First-principles data

Within DFT (r2SCAN), wurtzite SiGe is found to have a lowest q = 0 optical phonon frequency ν_opt (minus sign if imaginary) of 76.88 1/cm. Within DFT (r2SCAN), In4AlN3Sb2 in Cm is found to have a calculated band gap E_g of 0.00 eV. Within DFT (PBEsol), Ti2MoPtSi4 in Pm (pressure: 8 GPa) is found to have a calculated band gap E_g of 0.00 eV. Ga2InPAs2 in I-4m2 was studied in HSE06@PBE, where its calculated min. direct gap equals 1.123 eV. Co4GeSi3 in R3 (applied [11-20]–[0001] shear of +3.38%) was studied in DFT (PBE), where its energy difference ΔE with respect to the unstrained lattice equals 4.052 meV per atom and its shear stress equals 3.395 GPa. PtTe in R-3m ((0001) in-plane biaxial strain of +2%) was studied in DFT (PBEsol), where its density of electronic states g(E) within roughly 0.2 eV on either side of the Fermi level equals 0.497 states/eV per atom and its mean Fermi speed equals 7.874 10⁵ m/s. Within SevenNet-l3i5 (machine-learned potential), AuAg3In in R3m ((0001) in-plane biaxial strain of +1.5%) is found to have an energy difference ΔE with respect to the unstrained lattice of 2.070 meV per atom and a mean biaxial stress (tension positive) of 1.133 GPa. AlLa in Pm-3m was studied in DFT (r2SCAN), where its density equals 4.974 g cm⁻³, its mean nearest-neighbour (NN) spacing equals 3.301 Å, its unit-cell parameter a equals 3.812 Å and its Al-site bond length averaged over the 8 nearest neighbours equals 3.301 Å. In experiments on AlLa (Cmcm), the density is 5.145 g/cm³ (X-ray density). GeSi3O8 in P3 was studied in PBE0, where its calculated band gap E_g equals 7.48 eV. Within DFT (PBEsol), CaZrFe4 in F-43m is found to have a density of electronic states g(E) within roughly 0.2 eV on either side of the Fermi level of 0.756 states/eV per atom, a spin polarisation of the electronic states near the Fermi level of 15.66 % and a maximum local spin moment of 1.643 μB. MgSiN2 in R3m was studied in PET-OMat-S (machine-learned potential) (remark: without LO-TO splitting), where its ω_max(Γ) equals 1019 1/cm. In experiments on MgSiN2 (wurtzite-derived orthorhombic, Pna21), the highest zone-centre phonon is 1026 cm⁻¹ (powder, Raman). MnAu in Pm-3m (on the lattice of MnZn) was studied in DFT (LDA), where its net spin moment equals 0.00 Bohr magnetons per atom.